First-principles data

chromium disulfide [P3̄m1], ε_[11̄00] = -1.2%, uniaxial / rev-vdW-DF2 / mean atomic volume: 17 Å^3/atom
Pb₂CGe [P4̄m2] / GGA-PBE / bulk modulus K: 48 GPa
rubidium aluminate [Fd3̄m] / PBE+SOC / computed energy band gap: 3.5 eV
Fe₂Ru₂Ni [I4mm] / vdW-DF-cx / average DOS within approximately ±0.2 eV of the Fermi level: 1.261 states/eV per atom / electron spin polarization in an energy window around E_F: -17.82 % / largest local magnetic moment (spin contribution): 2.552 μB
Ni₄SiGe₃ [Pm] / GGA-PBEsol / length of lattice vector a: 5.282 Å / unit-cell parameter b: 3.395 Å / cell parameter along the c axis: 5.703 Å / density ρ: 7.805 g/cc / mean NN distance: 2.308 Å / β (conventional cell): 90.05 deg
Zr3CN2 [P-3m1], +1.5% biaxial strain in the (11-20) plane / GGA-PBEsol / strain perpendicular to the (112̄0) plane: -0.904 %
tungsten disulfide, 2D slab / rSCAN / computed energy band gap: 0.0 eV
CdI2, sheet / HSE / electron affinity (EA): 3.4 eV
hafnium titanate [P4/nbm], -2.4% equibiaxial strain in (001) / revPBE / computed energy band gap: 3.0 eV; vs measured: HfTiO4 (orthorhombic, Pbcn): optical gap 3.42 eV (film, annealed, indirect allowed transition, XPS Hf:Ti 0.38:0.62, optical absorption)
CuPt [P4/mmm], at 3 GPa / vdW-DF2 / computed energy band gap: 0.0 eV
Sr₂TiNbO₆ [I4/m], ε_[100] = -2%, uniaxial / MACE-MPA-0 (machine-learned potential) / elastic strain energy: 3.338 meV/atom / uniaxial tensile stress (negative in compression): -4.186 GPa
Al₂PSb [P4/mmm], P = 3 GPa / GGA-PBEsol / length of lattice vector a: 3.792 Å / cell parameter along the c axis: 5.320 Å / density ρ: 4.486 g/cc / mean NN distance: 2.660 Å / shortest Al–neighbor distance in the first coordination shell: 2.660 Å / maximum first-shell bond length around aluminum: 2.682 Å
InGaAs₂ [P3m1] / GGA-PBE / lowest Γ-point phonon frequency excluding acoustic modes (imaginary reported as negative): 45.69 1/cm
MgZn₄O₅ [R3m] / DFT-LDA / E_f: -2.0 eV atom⁻¹
RbZn₂BO₃H₂ [R32], lattice parameters set to RbZn₂BO₃F₂ values / AM05 / CBM effective mass: 0.64 m_e
barium zirconate [I4/mcm] / optB86b-vdW / computed minimum direct band gap: 3.191 eV; vs measured: BaZrO3 (cubic perovskite, Pm-3m): smallest direct gap 4.89 eV (UV-visible transmittance)